When Al2HfMgO6 (R32) is calculated with PBEsol, the me* is 0.47 m_e.
When tetragonal perovskite BaO3Ti (under biaxial strain of -1.5% in the (100) plane) is calculated with rigid-ion Morse (force field) (remark: doubtful), the energy relative to the unstrained structure is 3.944 meV atom⁻¹ and the average in-plane stress (tensile positive) is -3.370 GPa.
We ran r2SCAN on MoNbO5 (Amm2) and found that its magnetic moment per atom is 0.13 μ_B/atom.
We ran MACE-MPA-0 (machine-learned potential) on Co2Cu (I4/mmm) and found that its G_Hill is 80.90 GPa, its polycrystalline Young's modulus (Hill) is 209.0 GPa, its elastic constant C11 is 291.3 GPa, its elastic constant C12 is 79.35 GPa, its elastic constant C13 is 134.0 GPa and its elastic constant C33 is 227.4 GPa.
When Ga2NAs (P-4m2) is calculated with PET-OMAD-S (machine-learned potential), the lowest Γ-point phonon frequency excluding acoustic modes (imaginary reported as negative) is 109.1 cm^-1.
We ran PBE on Pt2Si4TiZr (Pm) and found that its minimum first-shell coordination distance d_min of Pt is 2.525 Å and its maximum first-shell Pt–neighbour separation r_max is 2.748 Å.
When MgS3TeZn3 (P3m1) (under uniaxial strain of +1.5% in the [11-20] direction) is calculated with MACE-MPA-0 (machine-learned potential), the lowest Γ-point phonon frequency excluding acoustic modes (imaginary reported as negative) is 38.45 cm^-1.
We ran PBEsol on HfO4Zr (I41/a) (remark: doubtful: it includes the strain energy of another functional's geometry) and found that its relative energy vs. the P4/mmm polymorph is -19.58 meV atom⁻¹.
When GeSiO4 (F-43m) is calculated with PBEsol, the formation energy from the elements is -2.18 eV/atom.
We ran PBE on NTi (under biaxial strain of +1.5% in the (001) plane) and found that its theoretical density is 5.241 g/cc, its mean NN distance is 2.110 Å, its minimum first-shell coordination distance d_min of N is 2.110 Å, its maximum first-shell N–neighbour separation r_max is 2.156 Å and its strain along the (001) plane normal is -0.665 %. Experiment gives unstrained NTi (Fm-3m) a density of 5.43 g/cm³ (theoretical (fully dense) value).
When BLiS2 (P3m1) is calculated with LDA, the lowest Γ-point phonon frequency excluding acoustic modes (imaginary reported as negative) is 122.7 cm^-1, the direction-averaged optical dielectric constant is 6.389 and the long-wavelength index of refraction (isotropic average) is 2.528.
We ran PBE on CoNi4Si10 (R-3m) (under uniaxial strain of -1% in the [0001] direction) and found that its average transverse strain is 0.250 %.
We ran revTPSS on Pd5NiGe3 (Amm2) (+2.4% uniaxial strain along [010]) and found that its mean density of states in a window of roughly ±0.2 eV centred on EF is 0.233 states/eV per atom.
We ran CHGNet 0.3.0 (machine-learned potential) on Cu (under uniaxial strain of +2.4% in the [111] direction) and found that its volume is 11.9 Å3/atom. In experiments on unstrained Cu (Fm-3m), the volume is 11.60 Å³/atom (diffraction).
We ran r2SCAN on alpha-B (R-3m) and found that its lattice parameter a is 4.900 Å, its lattice constant c is 12.52 Å, its theoretical density is 2.483 g/cc and its mean NN distance is 1.720 Å. In experiments on it, a = 4.908, c = 12.567 Å (α-rhombohedral, hexagonal cell). In experiments on B (β-rhombohedral, R-3m), the density is 2.3 g/cm³ (single crystal, X-ray density, X-ray diffraction).
When F2LiMn2N2 (Cm) (under biaxial strain of +1% in the (001) plane) is calculated with PBE (remark: not the ground state), the magnetic moment per atom is 1.00 μ_B/atom.
We ran MACE-MPA-0 (machine-learned potential) on Cl2CsRb (P-3m1) (under biaxial strain of +3% in the (0001) plane) and found that its volume is 41.9 Å3/atom.
We ran EAM (force field) on Mo2W (C2/m) (under +5.4% shear between [010] and [001]) and found that its energy relative to the unstrained structure is 20.05 meV atom⁻¹ and its τ_shear is 7.440 GPa.
When Cs2Se (P63/mmc) (at a pressure of 1 GPa) is calculated with LDA, the me* is 0.27 m_e.
When Na2PbZnBr6 (P4/mmm) (at 1.5 GPa) is calculated with SevenNet-0 (machine-learned potential), the volume is 33.6 Å3/atom.
When GeSiSn2 (C2/m) (under biaxial strain of +3% in the (100) plane) is calculated with GFN1-xTB (tight binding), the volume is 28.3 Å3/atom.
We ran HSE06 on Ba2HfO6Zr (Fm-3m) and found that its calculated electronic band gap is 4.93 eV.
We ran LDA on MoSi6W2 (I4/mmm) and found that its mean density of states in a window of roughly ±0.2 eV centred on EF is 0.088 states/eV per atom.
We ran PBE on Ba2O6RuTi (P4/mmm) (remark: doubtful) and found that its magnetic moment per atom is 0.07 μ_B/atom.
When B2Co2MnO6 (Pnnm) is calculated with r2SCAN, the magnetic moment per atom is 0.09 μ_B/atom.
We ran PBE on HfO4Ti (I-4m2) ([001] axis strained by +2%, remaining dimensions unchanged) and found that its energy relative to the unstrained structure is 3.428 meV atom⁻¹ and its σ_uniaxial (tensile > 0) is 4.122 GPa.
We ran PBEsol on PdTe2 (P-3m1) (at a pressure of 6 GPa) and found that its mean density of states in a window of roughly ±0.2 eV centred on EF is 0.463 states/eV per atom.
We ran r2SCAN on TaWMoP3 (Amm2) and found that its mean density of states in a window of roughly ±0.2 eV centred on EF is 0.412 states/eV per atom.
We ran LDA on AgHf2 (I4/mmm) (remark: without LO-TO splitting) and found that its highest phonon wavenumber at q = 0 (without LO–TO splitting) is 163 cm^-1.
When Si2Y (P6/mmm) is calculated with PET-OMAD-S (machine-learned potential), the lowest Γ-point phonon frequency excluding acoustic modes (imaginary reported as negative) is 174.0 cm^-1.
When C3Ge2Si4Sn (R3m) is calculated with LDA (remark: doubtful: it includes the strain energy of another functional's geometry), the formation energy from the elements is 0.10 eV/atom.
When Bi2FeO6Ru (Pmm2) is calculated with rev-vdW-DF2 (remark: doubtful), the mean density of states in a window of roughly ±0.2 eV centred on EF is 0.378 states/eV per atom, the spin polarization near the Fermi level is -61.28 % and the largest atomic spin magnetic moment is 3.515 Bohr magnetons.